β′-MoO3 (P21/c): calculated and measured properties

### Volume
| source | value | notes |
|---|---|---|
| rev-vdW-DF2 | 13.11 Å³/atom | calculated |
| PBEsol | 13.63 Å³/atom | calculated |
| r2SCAN+rVV10 | 12.76 Å³/atom | calculated |
| r2SCAN+U | 13.37 Å³/atom | calculated |
| r²SCAN | 13.4 Å³/atom | calculated |
| r2SCAN+U+rVV10 | 12.75 Å³/atom | calculated |
| rVV10 | 13.35 Å³/atom | calculated |
| PET-OMAD-S (machine-learned potential) | 13.49 Å³/atom | calculated |
| LDA | 12.32 Å³/atom | calculated |
| PET-MAD-S 1.6 (machine-learned potential) | 13.4 Å³/atom | calculated |
| measured | 13.18 Å³/atom | diffraction |
| measured | 13.34 Å³/atom | diffraction |